DFT results

[HSE06] monoclinic Sc₂PCl₂Br (space group P2/m, no. 10): calculated min. direct gap = 2.284 eV
[PET-OMat-S (machine-learned potential)] orthorhombic Zr₅TiN₆ (space group Pmmm, no. 47): volume = 12 Å³/atom
[PET-MAD-S 1.6+D3(BJ) (machine-learned potential)] NaSbBr2Cl2 (space group Pm), +1% biaxial strain in the (100) plane: strain energy per atom = 0.673 meV/atom, average in-plane normal stress (+ tensile, − compressive) = 0.351 GPa
[GGA-PBEsol] monoclinic In₆Se₇ (space group P2₁/m, no. 11), at 2 GPa: lattice parameter a = 9.270 Å, b = 4.013 Å, c lattice constant = 17.14 Å, mass per unit volume = 6.583 g/cm^3, mean nearest-neighbor separation = 2.701 Å, shortest bond length from Se to its first coordination sphere = 2.641 Å [measured: In6Se7 (P21/m): a = 9.433, b = 4.068 Å (300 K, powder X-ray diffraction, on the paper's own axes)]
[PBE+D3(BJ)] trigonal ordered AlSe₀.₇₅S₀.₂₅ (space group P3m1, no. 156): mass per unit volume = 3.295 g/cm^3, mean nearest-neighbor separation = 2.420 Å, lattice parameter a = 3.688 Å, c lattice constant = 16.13 Å, ⟨d⟩ from the Al site to its 4 NNs = 2.456 Å
[LDA] tetragonal ordered PbSnTe₀.₅S₀.₅Se (space group P4/mmm, no. 123), -0.75% biaxial strain in the (100) plane: strain energy per atom = 1.031 meV/atom, average in-plane normal stress (+ tensile, − compressive) = -0.833 GPa
[SevenNet-0 (machine-learned potential)] rhombohedral TiNiSi₄ (space group R3̄m, no. 166), -4.5% uniaxial strain along [1-100], other dimensions held: strain energy per atom = 18.43 meV/atom, stress along the uniaxial loading direction (positive for tension) = -8.976 GPa
[GGA-PBEsol] trigonal ordered Ga₀.₅Al₀.₅N (space group P3m1, no. 156), +2% biaxial strain in the (11-20) plane, other dimensions held: mean nearest-neighbor separation = 1.934 Å, shortest bond length from N to its first coordination sphere = 1.926 Å, distance from N to its farthest first-shell neighbor = 1.992 Å
[GGA-PBEsol] rhombohedral KAgTa₂O₆ (space group R32, no. 155): min. optical phonon freq. at Γ (imag. as negative) = 49.02 cm⁻¹
[WC] orthorhombic Ni₃Au₃Sn₂ (space group Amm2, no. 38): calculated electronic band gap = 0.0 eV
[GGA-PBEsol] rutile-type nickel fluoride: volume = 11 Å³/atom [measured: volume = 11.12 Å³/atom (diffraction)]
[r2SCAN+D3(BJ)] hexagonal InSe (indium monoselenide) (space group P6₃/mmc, no. 194) (remark: doubtful: it includes the strain energy of another functional's geometry): relative total energy (R3m phase taken as zero) = 141.1 meV/atom
[r²SCAN] orthorhombic ordered Ge₀.₃₇₅Si₀.₆₂₅ (space group Amm2, no. 38), +4.5% biaxial strain in the (001) plane, other dimensions held: min. optical phonon freq. at Γ (imag. as negative) = 90.93 cm⁻¹
[r²SCAN] tetragonal Ba₂PbWO₆ (space group I4/m, no. 87): ΔHf = -2.6 eV/atom
[PBE+D3] Sb2SSeTe (space group R3m), -0.75% biaxial strain in the (0001) plane (remark: doubtful): hole eff. mass (directional harmonic avg.) = 0.300 m0
[r2SCAN+rVV10] monoclinic ordered Mg₀.₅Zn₀.₅SiN₂ (space group Pc, no. 7): effective mass of electrons = 0.35 m0